Calculated properties

At the PBEsol level, a neutral Hf-on-Zr antisite defect (Hf_Zr) (site 3 of 3) in HfZr3NbN5 (space group I4mm) (50-atom cell) (remark: doubtful: the cells may differ in a second way, such as a distortion that only some of them made, so their differences needn't come from the stated change) shows an electronic DOS in a window of about ±0.4 eV centered on the Fermi energy of 0.318 states/eV per atom.
At the PBEsol level, Pd7Ag5 (space group Pmm2) shows an electronic DOS in a window of about ±0.4 eV centered on the Fermi energy of 0.832 states/eV per atom.
At the PBEsol level, Sr2Ca2In2N (space group I41/amd) shows an electronic DOS in a window of about ±0.4 eV centered on the Fermi energy of 0.419 states/eV per atom, a Hill-averaged shear modulus GH of 31.44 GPa, an E_Hill of 75.42 GPa, a stiffness matrix element C11 of 89.15 GPa, a stiffness matrix element C12 of 13.57 GPa and a stiffness matrix element C13 of 25.70 GPa.
At the vdW-DF-cx level, D019 Fe3Sn shows an electronic DOS in a window of about ±0.4 eV centered on the Fermi energy of 0.723 states/eV per atom, a spin polarization near EF of -19.88 % and a maximum spin magnetic moment on a single atom of 2.392 μB. When Fe3Sn (P63/mmc) is measured, the ordered moment is 2.2 μB (for Fe, saturation magnetisation).
At the r2SCAN+SOC level, C substituting for N (site 3 of 4) in NbW3Al2N6 (space group R3) (16.7% C) shows an electronic DOS in a window of about ±0.4 eV centered on the Fermi energy of 0.343 states/eV per atom.
At the HSE06 level, a Mn atom occupying an Al lattice site (Mn_Al) in gamma TiAl (1 in 16) shows an electronic DOS in a window of about ±0.4 eV centered on the Fermi energy of 0.589 states/eV per atom.
At the PBEsol level, Y3Pd2Zn (space group P-3m1) shows an electronic DOS in a window of about ±0.4 eV centered on the Fermi energy of 0.673 states/eV per atom.
According to AM05, Si substituting for C (6-fold site) in Cr3C2 (space group Cmcm) (1 in 12) has an electronic DOS in a window of about ±0.4 eV centered on the Fermi energy of 0.837 states/eV per atom.
At the optB88-vdW level, Ag substituting for Cu in AuCu (space group P-3m1) (1 in 18) shows an electronic DOS in a window of about ±0.4 eV centered on the Fermi energy of 0.311 states/eV per atom.
According to r2SCAN, a Zn atom occupying a Cu lattice site (Zn_Cu) (3-fold site) in TiCu3O4 (space group Cm) (1 in 9) (remark: doubtful: the average over energy may be far from the value at the Fermi level itself, and can even change the other way) has an electronic DOS in a window of about ±0.4 eV centered on the Fermi energy of 0.336 states/eV per atom.
According to r2SCAN, a neutral Cu vacancy defect (Vac_Cu) in CoNiCuAl2 (space group P3m1) (30-atom cell) has an electronic DOS in a window of about ±0.4 eV centered on the Fermi energy of 0.590 states/eV per atom.
At the PBEsol level, a neutral In vacancy defect (Vac_In) (site 5 of 8) in In8N7As (space group Pm) (32-atom cell) (remark: doubtful: the cell, or its vacuum, may be too small for this result) shows an electronic DOS in a window of about ±0.4 eV centered on the Fermi energy of 0.217 states/eV per atom.
At the r2SCAN level, Si substituting for Al (site 2 of 4) in Mo3Al8 (space group C2/m) (1 in 24) shows an electronic DOS in a window of about ±0.4 eV centered on the Fermi energy of 0.186 states/eV per atom.
At the HSE06 level, S substituting for Se in Hf4AlC2Se (space group P-6m2) (1 in 4) shows an electronic DOS in a window of about ±0.4 eV centered on the Fermi energy of 0.189 states/eV per atom.
At the HISS level, a neutral Te interstitial (Te_i) in Hf6NiTe2 (space group P31m) (27-atom cell) shows an electronic DOS in a window of about ±0.4 eV centered on the Fermi energy of 0.524 states/eV per atom.
According to MS1, SrNb5O8 (space group P4/m) has an electronic DOS in a window of about ±0.4 eV centered on the Fermi energy of 0.166 states/eV per atom.
According to BEEF-vdW, a Si atom occupying an Al lattice site (Si_Al) in MnCu2Al Heusler alloy (25% Si) (remark: doubtful: the k-mesh, or the interpolation on it, may be too coarse) has an electronic DOS in a window of about ±0.4 eV centered on the Fermi energy of 0.357 states/eV per atom and a spin polarization near EF of -17.82 %.
According to PBEsol, a Fe atom occupying a Ru lattice site (Fe_Ru) in L21 NbRu2Al (1 in 16) has an electronic DOS in a window of about ±0.4 eV centered on the Fermi energy of 0.134 states/eV per atom.
At the r2SCAN level, an Au atom occupying a Pd lattice site (Au_Pd) in Hf4PdGa (space group P4/mcc) (1 in 4) shows an electronic DOS in a window of about ±0.4 eV centered on the Fermi energy of 0.964 states/eV per atom.
At the LDA level, a Fe atom occupying a Co lattice site (Fe_Co) in VCoPt2 (space group P4/mmm) (1 in 8) (remark: doubtful) shows an electronic DOS in a window of about ±0.4 eV centered on the Fermi energy of 1.080 states/eV per atom, a spin polarization near EF of -45.94 %, a total spin magnetic moment of the cell of 0.285 μB and a maximum spin magnetic moment on a single atom of 1.827 μB.
At the r2SCAN level, Mg6Sc6Zr2Ti (space group Fmmm) shows an electronic DOS in a window of about ±0.4 eV centered on the Fermi energy of 0.827 states/eV per atom and a ΔH_mix relative to Mg2Sc2Zr (I4/mmm) and Mg2Sc2Ti (I4/mmm) of 2.953 meV per atom.
According to OFR2, Sn substituting for Sb in La6RhSb2 (space group P31m) (1 in 6) has an electronic DOS in a window of about ±0.4 eV centered on the Fermi energy of 1.197 states/eV per atom.
At the r2SCAN level, Pd substituting for Pt (next to 9 Cu and 3 Pt) in PtCu (space group Pmc21) (1 in 12) shows an electronic DOS in a window of about ±0.4 eV centered on the Fermi energy of 0.658 states/eV per atom.
According to HSE06, a Cd atom occupying an Au lattice site (Cd_Au) in CaPdAu (space group C2/m) (1 in 12) has an electronic DOS in a window of about ±0.4 eV centered on the Fermi energy of 0.283 states/eV per atom.
According to r2SCAN-L, a La atom occupying a Sr lattice site (La_Sr) in BaSr4Ca4 (space group I4/mmm) (1 in 12) has an electronic DOS in a window of about ±0.4 eV centered on the Fermi energy of 1.369 states/eV per atom.
At the PBEsol level, a neutral Ga vacancy defect (Vac_Ga) in Cu2MnGaSe4 (space group I-42m) (32-atom cell) shows an electronic DOS in a window of about ±0.4 eV centered on the Fermi energy of 0.423 states/eV per atom, a spin polarization near EF of 59.62 %, a total spin magnetic moment of the cell of 13 μB and a maximum spin magnetic moment on a single atom of 3.829 μB.
According to r2SCAN, a neutral Au vacancy defect (Vac_Au) in PtAu (space group P4/nmm) (36-atom cell) has an electronic DOS in a window of about ±0.4 eV centered on the Fermi energy of 0.845 states/eV per atom.
According to HSEsol, a Ni atom occupying a Cu lattice site (Ni_Cu) (8-fold site) in Ag5Cu4 (space group I4/mmm) (12.5% Ni) has an electronic DOS in a window of about ±0.4 eV centered on the Fermi energy of 0.255 states/eV per atom.
At the vdW-DF level, a neutral N vacancy (3-fold site) in LiSr2Fe2N3 (space group C2/c) (32-atom cell) shows an electronic DOS in a window of about ±0.4 eV centered on the Fermi energy of 0.400 states/eV per atom, a spin polarization near EF of 2.43 %, a total spin magnetic moment of the cell of 0.371 μB and a maximum spin magnetic moment on a single atom of 1.870 μB.
According to r2SCAN+SOC, an Au atom occupying an Ag lattice site (Au_Ag) (site 3 of 3) in AgAl (space group P3m1) (8.33% Au) has an electronic DOS in a window of about ±0.4 eV centered on the Fermi energy of 0.266 states/eV per atom.
At the HISS level, a Ti atom occupying a Zr lattice site (Ti_Zr) in Zr2MoGe2 (space group P4/mbm) (1 in 12) shows an electronic DOS in a window of about ±0.4 eV centered on the Fermi energy of 0.243 states/eV per atom.
According to MS-B86bl, a neutral Pt-on-Pd antisite defect (Pt_Pd) in Fe12PtPd3 (space group Im-3m) (32-atom cell) has an electronic DOS in a window of about ±0.4 eV centered on the Fermi energy of 0.927 states/eV per atom, a spin polarization near EF of -65.85 %, a total spin magnetic moment of the cell of 69.98 μB and a maximum spin magnetic moment on a single atom of 2.821 μB.